Calculated properties

chalcopyrite BeSiAs2 by DFT-HSE06 => calculated E_g^dir 1.66 eV
Rb2KTe3 (Pbam) by DFT-HSE06 => calculated E_g^dir 0.96 eV, calculated E_g (with SOC) 0.86 eV
KGaGeAs2 (R3m) by DFT-HSE06 => calculated E_g^dir 0.69 eV
NbNF2 (I4cm) by DFT-HSE06 => calculated E_g^dir 2.27 eV
ordered Sr0.5Ca0.5In2SbAs (P21/m) by HSE06+D3 => calculated E_g^dir 0.46 eV, ρ 5.68 g cm⁻³
Na3Cu3SeS2 (Cmcm) by DFT-HSE06 => calculated E_g^dir 2.01 eV, calculated E_g (with SOC) 1.72 eV
SiSeS (P21/c) by DFT-HSE06 => calculated E_g^dir 3.58 eV
HgCdAs4 (Pc) by DFT-HSE06 => calculated E_g^dir 1.27 eV
SiS (Pnma) by DFT-HSE06 => calculated E_g^dir 1.39 eV
Be2GeSiN4 (I-4) by DFT-HSE06 => calculated E_g^dir 4.83 eV
Ti4O5F (C2) by DFT-r2SCAN => calculated E_g^dir 0.58 eV
ZrSn2Se4 (C2/m) by DFT-HSE06 => calculated E_g^dir 1.19 eV
Ag6O8(SO4) (F-43m) by DFT-HSE06 => calculated E_g^dir 1.27 eV, calculated E_g (with SOC) 0.99 eV
Sr2(NO3)(OH)3 (P-62m) by DFT-HSE06 => calculated E_g^dir 5.25 eV
GaSiPN4 (R-3) by DFT-HSE06 => calculated E_g^dir 5.64 eV
InGeS (P-3m1) by r2SCAN+rVV10 => calculated E_g^dir 0.78 eV
RbK2Na6Bi3 (P-3m1) by DFT-HSE06 => calculated E_g^dir 0.52 eV
PtSe2 (R-3m) by r2SCAN+D4 => calculated E_g^dir 1.21 eV
ordered Ge0.75Si0.25 (P-4m2) by DFT-HSE06 => calculated E_g^dir 1.18 eV
HfSi2O3N2 (Pbam) by DFT-HSE06 => calculated E_g^dir 3.76 eV, calculated E_g (with SOC) 3.21 eV
SrCd(CN2)2 (R-3m) by DFT-HSE06 => calculated E_g^dir 4.12 eV, ρ 3.83 g cm⁻³, energy relative to competing phases 80 meV per atom
YHf3N5 (Cmcm) by DFT-HSE06 => calculated E_g^dir 1.50 eV
SrSc2Se4 (Pnma) by DFT-HSE06 => calculated E_g^dir 1.80 eV
InGe3Te (P3m1) by DFT-HSE06 => calculated E_g^dir 0.19 eV, calculated E_g (with SOC) 0.00 eV
NaLaPt2O6 (R3) by DFT-r2SCAN => calculated E_g^dir 1.92 eV
AgCuSb2Se4 (P-1) by DFT-HSE06 => calculated E_g^dir 1.28 eV
SrMnBiH (P4/nmm) by DFT-HSE06 => calculated E_g^dir 1.35 eV, ρ 6.33 g cm⁻³, energy relative to competing phases -119 meV per atom
Li2WO4 (P2/c) by DFT-HSE06 => calculated E_g^dir 4.96 eV, calculated E_g (with SOC) 4.84 eV [lab value: Li2WO4 (R-3): optical gap 4.1 eV (direct allowed Tauc fit, UV-Vis Kubelka-Munk Tauc plot)]
NdYIn2O6 (P31m) by DFT-HSE06 (remark: 4f levels left out) => calculated E_g^dir 3.81 eV
ZnGa2GeN4 (Pmn21) by DFT-HSE06 => calculated E_g^dir 3.19 eV, calculated E_g (with SOC) 3.19 eV [lab value: ZnGa2GeN4 (alloy, P63mc): band gap 3.02 eV]
half-Heusler TiNiSn by DFT-HSE06 => calculated E_g^dir 1.59 eV
Na2TiSe3 (C2/m) by DFT-HSE06 => calculated E_g^dir 1.77 eV